Computed values

MgZnZr4O10 (Amm2) / DFT (LDA) / theoretical band gap 4.18 eV
wurtzite ZnS / SCAN / theoretical band gap 2.79 eV; vs experiment: band gap = 3.91 eV (2H, 2 K, gap at Gamma)
HfZrO4 (Pc), +3% isotropic strain within the (001) plane / HSE06@PBE / theoretical band gap 5.54 eV
Ru3Co6Ni5 (P3m1) / DFT-PBE / theoretical band gap 0.00 eV
rhombohedral BiFeO3 (R3c), +2.25% biaxial strain in the (0001) plane / TPSS / theoretical band gap 1.14 eV
GeSnC2 (R3m) / DFT-PBE / theoretical band gap 0.00 eV
WMoS2Se2 (P3m1), at 1 GPa / PBE0@PBE / theoretical band gap 1.75 eV; vs experiment: WMoS2Se2 (alloy, P63/mmc): optical gap = 1.74 eV (nanostructure, UV-Vis absorbance)
γ-CuBr, +3% biaxial (001) strain at constant perpendicular cell length / LDA+SOC / theoretical band gap 0.23 eV; vs experiment: unstrained CuBr (cubic, F-43m): band gap = 2.94 eV (300 K, direct)
Sn3SiO8 (P2) / HSE06@PBE / theoretical band gap 3.45 eV
TaWMo2 (P2/m), +2% biaxial (001) strain at constant perpendicular cell length / RPBE / theoretical band gap 0.00 eV
Sn3GeO8 (Immm) / HSE06@PBE / theoretical band gap 2.35 eV
WMo3S8 (P-6m2), +2% isotropic strain within the (0001) plane / HSE06@PBE / theoretical band gap 1.19 eV
BaMn2As2 (I4/mmm), ferromagnetic / rSCAN / theoretical band gap 0.00 eV; vs experiment: BaMn2As2 (I4/mmm): band gap = 0.86 eV (single crystal, infrared transmission)
Pb2TeS (Fmmm) / r²SCAN+rVV10 / theoretical band gap 0.00 eV
In2SeS, two-dimensional (2D) nanosheet / HSE06@PBE / theoretical band gap 2.55 eV
SnAs2S4 (Pnma) / DFT-HSE06 / theoretical band gap 1.26 eV